Simulation summary

## PdAs₂, film, in (001) orientation,, with a thickness of about 9 Å
DFT-PBEsol results
electronic density of states near the Fermi level (within about 0.2 eV): 0.452 states/eV per atom

## L10 NiFe (space group P4/mmm)
DFT-r2SCAN results
electronic density of states near the Fermi level (within about 0.2 eV): 0.569 states/eV per atom
mean Fermi speed: 5.282 10⁵ m/s
spin polarization near the Fermi level: -49.44 %
maximum spin magnetic moment on a single atom: 2.885 μ_B
observed: NiFe (alloy, Fm-3m): ordered moment 2.6 μB (for Fe, neutron diffuse scattering)

## SrZnAlSi₂ (112̄0) (space group P3m1), thickness t = 8.3 Å
PBE+D3 results
electronic density of states near the Fermi level (within about 0.2 eV): 0.565 states/eV per atom

## Ti₂HfCN₂ (010) (space group Imm2), thickness t = 4.3 Å
DFT (LDA) results
electronic density of states near the Fermi level (within about 0.2 eV): 0.498 states/eV per atom

## MoGe₂, film, in (001) orientation,, t ≈ 12 Å, outermost Ge atoms replaced with As
DFT-PBE results
electronic density of states near the Fermi level (within about 0.2 eV): 0.797 states/eV per atom

## orthorhombic Cu₂GeSe₃
DFT-r2SCAN results
electronic density of states near the Fermi level (within about 0.2 eV): 0.148 states/eV per atom

## ordered Hf₀.₅Zr₀.₅C (110) (space group P4/mmm), thickness t = 9.4 Å
DFT (LDA) results
electronic density of states near the Fermi level (within about 0.2 eV): 0.183 states/eV per atom

## HfSiTe (space group P4/nmm), (100) surface, 5.5 Å film
RPBE results
remark: doubtful
electronic density of states near the Fermi level (within about 0.2 eV): 0.448 states/eV per atom

## TaNbAsP (010) (space group Imm2), thickness t = 6.8 Å
DFT-PBEsol results
electronic density of states near the Fermi level (within about 0.2 eV): 0.570 states/eV per atom

## WTiO₄ (100) (space group I4̄m2), thickness t = 7.8 Å
DFT-r2SCAN results
remark: doubtful
electronic density of states near the Fermi level (within about 0.2 eV): 0.118 states/eV per atom

## CuSe (space group P4/nmm)
r²SCAN+rVV10 results
electronic density of states near the Fermi level (within about 0.2 eV): 0.664 states/eV per atom
mean Fermi speed: 4.616 10⁵ m/s

## Lu2Pd2In (space group P4/mbm), (100) surface, 11.3 Å film
optB86b-vdW results
remark: doubtful
electronic density of states near the Fermi level (within about 0.2 eV): 0.556 states/eV per atom

## Pt2GeSi, (100) film, about 8 Å thick ({110} on the underlying tetragonal axes)
RPBE results
electronic density of states near the Fermi level (within about 0.2 eV): 0.279 states/eV per atom

## SrCuZnGe₂ (100) (space group I4̄m2), thickness t = 8.5 Å
DFT-PBEsol results
remark: doubtful
electronic density of states near the Fermi level (within about 0.2 eV): 0.361 states/eV per atom

## TiSi (space group Cmmm)
vdW-DF-cx results
electronic density of states near the Fermi level (within about 0.2 eV): 0.598 states/eV per atom

## PdNb₂S₆ (space group C2/m), 2D slab, 1 monolayer
DFT (LDA) results
electronic density of states near the Fermi level (within about 0.2 eV): 0.157 states/eV per atom

## CrB₄ (110) (space group Immm), thickness t = 7.3 Å
DFT-PBEsol results
electronic density of states near the Fermi level (within about 0.2 eV): 0.389 states/eV per atom

## LiNiOS (112̄0) (space group P3m1), thickness t = 6.0 Å
DFT-PBEsol results
electronic density of states near the Fermi level (within about 0.2 eV): 0.547 states/eV per atom

## LaNiBN (001) (space group P4/nmm), thickness t = 22.4 Å
DFT-PBEsol results
electronic density of states near the Fermi level (within about 0.2 eV): 0.454 states/eV per atom

## AuCuSb₂ (101̄0) (space group P3̄m1), thickness t = 11.3 Å
DFT-PBEsol results
electronic density of states near the Fermi level (within about 0.2 eV): 0.311 states/eV per atom

## ZrTiSiGe (001) (space group P2₁/m), thickness t = 13.6 Å
PW91 results
electronic density of states near the Fermi level (within about 0.2 eV): 0.692 states/eV per atom

## Hf₂Si (space group I4/mcm)
WC results
electronic density of states near the Fermi level (within about 0.2 eV): 0.399 states/eV per atom

## TiSe (space group Pnma)
DFT-r2SCAN results
electronic density of states near the Fermi level (within about 0.2 eV): 0.491 states/eV per atom

## V2RhCoGe2 (space group Pmn21), (100) surface, 3.7 Å film
vdW-DF-cx results
electronic density of states near the Fermi level (within about 0.2 eV): 1.204 states/eV per atom